Computed values

orthorhombic VPd2 (Immm), -1% (010) biaxial strain; HSE06; volume 13.9 Å³/atom; vs measured: unstrained VPd2 (Immm): volume = 14.18 Å³/atom (diffraction)